Simulation summary

Y4Au3Sb (space group I4/mmm) / PET-MAD-S 1.6 (machine-learned potential) (remark: without LO-TO splitting) / highest optical phonon frequency at Γ 171 cm^-1
rhombohedral ordered Cd$_{0.25}$Zn$_{0.75}$Se$_{0.75}$Te$_{0.25}$ (space group R3m, no. 160) / evGW0@r²SCAN / computed minimum direct energy gap 1.910 eV
rhombohedral HfTa$_2$SiC$_4$ (space group R3m, no. 160) / SevenNet-l3i5 (machine-learned potential) / C44 65.01 GPa / VRH Poisson's ratio 0.382 / polycrystalline longitudinal sound velocity 5.427 km s⁻¹ / v$_t$ (polycrystal) 2.371 km s⁻¹ / Debye temperature Θ$_D$ from the average sound velocity 358.2 K
orthorhombic CoNiAu$_2$Sn$_8$ (space group Fmmm, no. 69) / PBEsol / DOS near E$_F$ (about ±0.4 eV) 0.487 states/eV per atom
monoclinic GaAl$_5$P$_4$As$_2$ (space group Cm, no. 8), +2% isotropic strain within the (001) plane / r²SCAN / m$_h$* (harmonic average over directions) 0.377 mₑ / E(ε) − E(0) 8.110 meV atom⁻¹ / average of the two in-plane principal stresses (tension taken as positive) 3.009 GPa
Na2InBiI6 (space group R3) / GLLB-SC / m$_h$* (harmonic average over directions) 0.506 mₑ
rhombohedral SrCd$_2$Au$_2$Al$_2$ (space group R$\bar{3}$m, no. 166) / WC / DOS near E$_F$ (about ±0.2 eV) 0.407 states/eV per atom
HfCo6Ge6 (space group P6/mmm), -1.6% biaxial strain in the (10-10) plane / r²SCAN / DOS near E$_F$ (about ±0.4 eV) 0.550 states/eV per atom / E(ε) − E(0) 9.224 meV atom⁻¹ / average of the two in-plane principal stresses (tension taken as positive) -7.431 GPa
MnRhCoAl (space group P-43m) / LDA / total magnetic moment per atom 1.0 μB per atom
rhombohedral KIBr$_2$ (space group R$\bar{3}$m, no. 166) / PBEsol+D3 (remark: without LO-TO splitting) / highest optical phonon frequency at Γ 174 cm^-1
rhombohedral Sn$_2$Mn$_3$S$_3$Se$_2$ (space group R3m, no. 160) / PET-OMat-S (machine-learned potential) (remark: without LO-TO splitting) / highest optical phonon frequency at Γ 297 cm^-1
TiSSe, sheet, +4% uniaxial strain in its plane, at right angles to a shortest lattice vector / HSE06 / work function φ 5.4 eV
HgGaSbSe (space group R3m) / SG4 / incompressibility 51 GPa
monoclinic SrBiO$_3$ / WC+SOC / computed minimum direct energy gap 1.117 eV
monoclinic Zr$_4$Cu (space group C2/m, no. 12), lattice parameters set to Zr$_4$Ag values / r²SCAN / mean nearest-neighbour (NN) spacing 2.880 angstrom / average of the 12 shortest interatomic distances from the Cu site 3.087 angstrom
rhombohedral PtIn$_2$GeO$_6$ (space group R3, no. 146) / r²SCAN / mean atomic volume 12 Å³/atom
ZrIr6Al (space group P4/mmm), +1% uniaxial strain along [001] / r²SCAN / a-axis lattice constant 3.905 angstrom / lattice parameter c 7.775 angstrom / mass density 17.81 g/cm³ / mean nearest-neighbour (NN) spacing 2.715 angstrom / min. Ir–1NN distance 2.700 angstrom / largest Ir–ligand distance in the first coordination shell 2.812 angstrom
tetragonal ZnO (space group I4/m, no. 87) / BEEF-vdW / computed minimum direct energy gap 1.144 eV [experiment: ZnO (wurtzite, P63mc): band gap = 3.37 eV]
triclinic BaAg$_2$SnSe$_3$Te (space group P1, no. 1) / SevenNet-0 (machine-learned potential) / G$_{VRH}$ 8.12 GPa / VRH-averaged elastic modulus E 21.73 GPa / VRH Poisson's ratio 0.338 / polycrystalline longitudinal sound velocity 2.426 km s⁻¹ / v$_t$ (polycrystal) 1.200 km s⁻¹ / Debye temperature Θ$_D$ from the average sound velocity 127.9 K
Cu2HgSiSeTe3 (space group Cm), +3% biaxial strain in the (100) plane / r²SCAN / mean atomic volume 28 Å³/atom
tetragonal Al$_3$Mo$_2$Cu (space group P4/mmm, no. 123), lattice parameters set to Ti$_3$Mo$_2$Cu values / PBEsol / DOS near E$_F$ (about ±0.2 eV) 0.885 states/eV per atom / C33 107.5 GPa / C44 80.84 GPa
cubic Rb$_2$AgLaCl$_6$ (space group Fm$\bar{3}$m, no. 225), +0.75% isotropic strain within the (110) plane / r²SCAN / E(ε) − E(0) 0.210 meV atom⁻¹ / average of the two in-plane principal stresses (tension taken as positive) 0.198 GPa
tetragonal HfTi$_2$Zn$_3$ (space group P4/mmm, no. 123) / PBEsol / G$_{VRH}$ 51.79 GPa / VRH-averaged elastic modulus E 136.7 GPa / C11 151.4 GPa / C12 113.3 GPa / C13 114.6 GPa / C33 152.3 GPa
Pt3Pd4 (space group R3) / EAM (force field) (remark: without LO-TO splitting) / highest optical phonon frequency at Γ 202 cm^-1
Sc3C2 (space group P-3m1) / HSEsol+SOC / DOS near E$_F$ (about ±0.2 eV) 0.222 states/eV per atom
cubic Cr$_2$AgS$_4$ (space group Fd$\bar{3}$m, no. 227), ferromagnetic alignment / HSE06 / total magnetic moment per atom 0.8 μB per atom
CoSi2 (space group Pnnm) / N12 (remark: doubtful: it relaxed to a cell whose proportions differ from the given one's by over 8%) / computed band-gap energy 0.0 eV
monoclinic GeSi$_5$ (space group P2/c, no. 13) / PET-OMat-S (machine-learned potential) / mean atomic volume 21 Å³/atom
monoclinic C$_5$FeO$_5$ (space group C2/c, no. 15), +2% isotropic strain within the (001) plane / LDA / m$_e$* 5.05 mₑ
fcc Co, under uniaxial strain of -2% in the [001] direction / EAM (force field) / E(ε) − E(0) 2.127 meV atom⁻¹ / uniaxial stress σ (positive in tension) -2.864 GPa
orthorhombic Ag$_3$PS$_4$ (space group Pmn2$_1$, no. 31) / LDA / computed band-gap energy 0.9 eV [experiment: band gap = 2.43 eV (powder, diffuse reflectance)]
m-LaNbO$_4$, +2.25% [100]/[010] shear strain / PBEsol (remark: doubtful) / m$_e$* 1.22 mₑ